Computed values

Formula & Space group & System & Functional & Remark & Result & measured \\
\hline
RuO2 & #136 & substitutional W impurity at the Ru site, 1 in 8 & r²SCAN & doubtful: it includes the strain energy of another functional's geometry & energy of substitution -3.17 eV & - \\
Cd3SSeTe (100) & #44 & 4.4 Å film & GGA-PBEsol & doubtful: it includes the strain energy of another functional's geometry & γ_surf 0.27 J/m² & - \\
ordered GaTe0.5Se0.5 & - & isolated sheet & DFT-LDA & doubtful & ionization potential 5.20 eV & - \\
ferroelectric NaNO2 (100) & - & 8.9 Å film & GGA-PBEsol & - & theoretical energy band gap 2.24 eV & bulk NaNO2 (Imm2): optical gap 3.14 eV (293.15 K, optical absorption edge) \\